DFT results

GGA-PBE gives CrN in P-6m2 (ε_biax = -2.4% in the (11-20) plane) an atomic volume of 8 Å³ per atom. In experiments on unstrained CrN (Fm-3m), the volume is 8.92 Å³/atom (diffraction).
GGA-PBEsol predicts that CuSbF4 in Cmmm (under 12 GPa) has an atomic volume of 13 Å³ per atom.